Calculated properties

Formula & Symmetry & Case & Functional & Remark & Work function [eV] & measured \\
\hline
LaZrPd$_2$ & - & film with its surfaces parallel to the (110) planes, slab thickness of about 7 Å, surface indexed in the ordered cell & r²SCAN & - & 3.03 & - \\
Ti3Ni5 & P4/mmm & (110) surface, 8.7 Å film & r²SCAN+rVV10 & - & 4.40 & - \\
(110)-oriented ScZrP$_2$ surface & P4/mmm & t$_{film}$ = 7.9 Å & HSE12s & - & 3.58 & - \\
(010)-oriented PdSe$_2$ surface & Pa$\bar{3}$ & t$_{film}$ = 9.0 Å & optB88-vdW & - & 4.90 & PdSe2 (puckered pentagonal layered, Pbca): work function 4.88 eV (film, 20 layers, Kelvin probe force microscopy) \\
(110)-oriented Hf$_3$RhCo$_2$ surface & P4/mmm & t$_{film}$ = 8.9 Å & HSE & doubtful & 4.06 & - \\
Sr2AgGa & P4/mmm & (110) surface, 5.4 Å film & AM05 & - & 1.46 & - \\
(100)-oriented SrLaSi$_4$ surface & I$\bar{4}$m2 & t$_{film}$ = 6.6 Å & GGA-PBEsol & - & 3.47 & - \\
(100)-oriented Mg$_2$Rh$_3$In surface & Cmmm & t$_{film}$ = 11.0 Å & HSEsol & - & 4.42 & - \\